DFT results

rhombohedral BiI3 in R-3, (0001) surface by optB86b-vdW → ionization potential 6.51 eV [experiment: BiI3 (R-3): ionisation energy 6.3 eV (film, ultraviolet photoelectron spectroscopy)]
Tl displaced from its lattice site in InP at −1.6% strain by PBEsol Born-Oppenheimer dynamics → threshold displacement energy 8.35 eV
FeSbS in P21/c by r2SCAN+rVV10 → ρ 7.13 g/cm^3, decomposition energy ΔEd (compound minus competing phases) 59 meV per atom, cohesion energy 3.89 eV atom⁻¹ [experiment: density 6.72 g/cm³ (gudmundite, measured on natural mineral)]
tetragonal potassium lanthanum antimonide (KLa₃Sb₂) in #129, (001) surface by PBE → work function φ 1.60 eV